| compound | space group | system | method | remark | calculated smallest valence-to-conduction band gap at the same k-point [eV] | expt. |
|---|---|---|---|---|---|---|
| Sc6InN7 | R-3, No. 148 | - | DFT (LDA) | - | 1.426 | - |
| Y2InTaO7 | Ama2, No. 40 | - | DFT (r2SCAN) | - | 3.992 | - |
| TaNO | I41md | - | mBJ | - | 2.978 | TaNO (C2/m): smallest direct gap 2.59 eV (powder, optical) |
| RbZnSbI6 | P312 | - | RS-DDH | - | 3.652 | - |
| TlAlMo2O8 (thallium aluminum molybdate) | P-3m1, No. 164 | - | LDA+U | - | 4.326 | - |
| InS | Fmm2 | - | HSE06+D3 | - | 1.834 | InS (orthorhombic, Pnnm): smallest direct gap 2.58 eV (single crystal, 10 K, optical absorption) |
| Pb3SeTe2 | Immm, No. 71 | ε_biax = +1% in the (001) plane | LC-ωPBE | - | 4.365 | - |
| ordered Ge0.2Si0.8C | Imm2, No. 44 | lattice fixed to that of SnSi4C5 | hybrid DFT (HSE06) | - | 2.240 | - |
| NbRuSb half-Heusler | - | ε_biax = -1.2% in the (001) plane | HSEsol | - | 2.220 | - |
| Pb2BiInS5 | Cmc21, No. 36 | - | hybrid DFT (HSE06) | - | 2.321 | - |
| Rb2YGaBr6 | R-3 | - | hybrid DFT (HSE06) | - | 4.309 | - |
| BeCdO2 | I-42d, No. 122 | pressurized to 3 GPa | hybrid DFT (HSE06) | - | 3.061 | - |
| Al2AsSb | R3m | - | hybrid DFT (HSE06) | - | 1.336 | - |
| ordered Mg0.8Hg0.2S | R3m, No. 160 | - | hybrid DFT (HSE06) | - | 2.312 | - |
| rock-salt indium(III) nitride | - | - | LDA+SOC | doubtful: the gap is so narrow that the bands may be crossed or inverted | 0.959 | InN (P63mc): band gap 0.68 eV (300 K, direct) |
| hexagonal WSi2 | P6222 | - | evGW@r2SCAN | doubtful: the gap is so narrow that the bands may be crossed or inverted | 0.806 | - |